Computed values

Formula  Space group  experimental value  Theory  Result
calcium titanium oxide (CaTi2O5)  Pmmn  -  HSE06  computed smallest valence-to-conduction band separation at the same k-point 4.83 eV; computed band gap in the presence of spin-orbit coupling 4.83 eV
thallium manganese bromide (Tl6Mn3Br14)  P1  -  r²SCAN+U+rVV10  computed smallest valence-to-conduction band separation at the same k-point 0.43 eV; computed band gap in the presence of spin-orbit coupling 0.40 eV
rubidium lead niobium oxide (Rb2PbNb2O7)  Imm2  -  HSE06  computed smallest valence-to-conduction band separation at the same k-point 4.45 eV; computed band gap in the presence of spin-orbit coupling 3.83 eV; computed smallest same-k valence-to-conduction gap with SOC 4.37 eV
Rb2NaIrCl6  P-3m1  -  HSE06  computed smallest valence-to-conduction band separation at the same k-point 3.58 eV; computed band gap in the presence of spin-orbit coupling 3.39 eV; computed smallest same-k valence-to-conduction gap with SOC 3.39 eV
C5H5AgClN5O4  P-1  -  r²SCAN+rVV10  computed smallest valence-to-conduction band separation at the same k-point 3.33 eV
Rb2AlTe3O12  R-3m  -  HSE06  computed smallest valence-to-conduction band separation at the same k-point 0.53 eV
silver scandium aluminum selenide (Ag2ScAlSe4)  Pmn2_1  -  HSE06  computed smallest valence-to-conduction band separation at the same k-point 2.70 eV; computed band gap in the presence of spin-orbit coupling 2.65 eV
lead bismuth plutonium oxide (PbBiPuO6)  P-31c  -  HSE06  computed smallest valence-to-conduction band separation at the same k-point 2.49 eV
Ca2PtIrO6  C2/m  -  r²SCAN  computed smallest valence-to-conduction band separation at the same k-point 0.32 eV
zirconium(IV) selenide (ZrSe2)  P6_3/mmc  ZrSe2 (1T, P-3m1): band gap = 1.1 eV; ZrSe2 (P-3m1): smallest direct gap = 1.61 eV  HSE06  computed smallest valence-to-conduction band separation at the same k-point 1.41 eV; computed band gap in the presence of spin-orbit coupling 0.47 eV
C2H6N2O  P2_1/c  -  HSE06  computed smallest valence-to-conduction band separation at the same k-point 6.76 eV; computed band gap in the presence of spin-orbit coupling 6.65 eV
Mg3ZnO4  P-43m  -  HSE06  computed smallest valence-to-conduction band separation at the same k-point 4.45 eV; computed band gap in the presence of spin-orbit coupling 4.45 eV